MS2 gives Mn2Ga3 (P-3m1) (-2.4% biaxial strain in the (0001) plane) a density of states within about 0.2 eV of the Fermi energy of 0.644 states/eV per atom, a spin polarization near the Fermi level of 27.47 % and a maximum atom-resolved spin moment of 1.789 μB.
GLLB-SC gives Mg2MoO5 (Cmcm, no. 63) (at 5 GPa) a harmonic average of the effective mass of holes over crystal directions of 1.792 m0.
AM05 gives LaRuVSi2 (I-4m2, no. 119) a magnetic moment of 0.12 μB per atom.
PBEsol gives TaNbO5 (Pm) (at 2.5 GPa) a theoretical minimum direct band gap of 2.571 eV.
r2SCAN predicts that K2Li2CuPdS4 (Cm) has a formation energy of -0.97 eV/atom.
HSE06@PBE predicts that Ca2AsI (P3m1, no. 156) has a theoretical VBM–CBM gap of 2.78 eV.
LDA gives Mo2IrAg2Pt3 (Pmm2, no. 25) (-1% uniaxial strain along [001]) a density of states within about 0.2 eV of the Fermi energy of 0.947 states/eV per atom.
LC-ωPBE predicts that elemental selenium (Se) (C2/c, no. 15) (+0.5% biaxial strain in the (001) plane) has a theoretical minimum direct band gap of 6.774 eV. Experimentally, unstrained Se (P3221) has a smallest direct gap of 1.95 eV (at an unstated temperature).
LDA predicts that TlAsP2S6 (P21) has a theoretical VBM–CBM gap of 1.62 eV.
PBEsol predicts that C15b MgYNi4 (-1% uniaxial strain along [110]) has a cell volume per atom of 13.7 Å3/atom.
r2SCAN predicts that Pd2Fe3Ni2 (R3m, no. 160) has a mass per unit volume of 9.344 g/cc, a mean nearest-neighbour (NN) spacing of 2.530 angstrom, a lattice parameter a of 2.640 angstrom, a lattice constant c of 43.98 angstrom and an average Fe-site bond length (12 nearest neighbors) of 2.609 angstrom.
HSE12s predicts that FePdAs (P4/nmm, no. 129) (on the lattice of FePdP) has a theoretical VBM–CBM gap of 0.00 eV.
PBEsol predicts that vacancy-ordered double perovskite cesium hexabromotellurate(IV) (Fm-3m, no. 225) (+1.5% uniaxial strain along [001]) has a strain energy of 0.265 meV per atom and a uniaxial stress (+ tensile, − compressive) of 0.191 GPa.
optB88-vdW gives C14 Nb2Co3Si a density of states within about 0.4 eV of the Fermi energy of 1.148 states/eV per atom.
r2SCAN+rVV10 predicts that Sc3CoGa3Ge2 (P-62m, no. 189) (+1.5% uniaxial strain along [1-100]) has a density of states within about 0.2 eV of the Fermi energy of 0.288 states/eV per atom, a strain energy of 1.877 meV per atom and a uniaxial stress (+ tensile, − compressive) of 2.394 GPa.
HSE06+D3(BJ) gives C10H6Br2AgI4N2 (P-1, no. 2) (at 2 GPa) a theoretical VBM–CBM gap of 0.00 eV.
r2SCAN gives Ba2ZnSeO6 (Fm-3m, no. 225) (+2.4% uniaxial strain along [001], other dimensions held) a strain energy of 2.842 meV per atom and a uniaxial stress (+ tensile, − compressive) of 3.271 GPa.
PBEsol predicts that KSrCO3F (P-6m2, no. 187) (-3% biaxial strain in the (0001) plane, other dimensions held) has a strain energy of 14.10 meV per atom and an avg. in-plane stress (+ = tension) of -4.723 GPa.
N12-SX predicts that AgZn2GaS4 (Aem2, no. 39) has a theoretical VBM–CBM gap of 1.98 eV.
MACE-MPA-0 (machine-learned potential) gives CsMnFeCl6 (P312, no. 149) (remark: not the ground state) a cell volume per atom of 32.7 Å3/atom.
r2SCAN gives paraelectric barium aluminum oxide (+2.4% biaxial strain in the (0001) plane, other dimensions held) a strain energy of 10.17 meV per atom and an avg. in-plane stress (+ = tension) of 4.712 GPa.
r2SCAN predicts that LaNiRuAl2 (P4/nmm, no. 129) has a mass per unit volume of 6.382 g/cc, a mean nearest-neighbour (NN) spacing of 2.592 angstrom, a lattice parameter a of 4.409 angstrom, a lattice constant c of 9.441 angstrom and a d_avg (Al site to first-shell neighbours) of 2.474 angstrom.
PBEsol gives TaTi2SiC4 (P3m1) a density of states within about 0.2 eV of the Fermi energy of 0.290 states/eV per atom.
mBEEF predicts that CdBiSeS (R3m) (remark: doubtful) has a mean Fermi speed of 6.136 10⁵ m/s.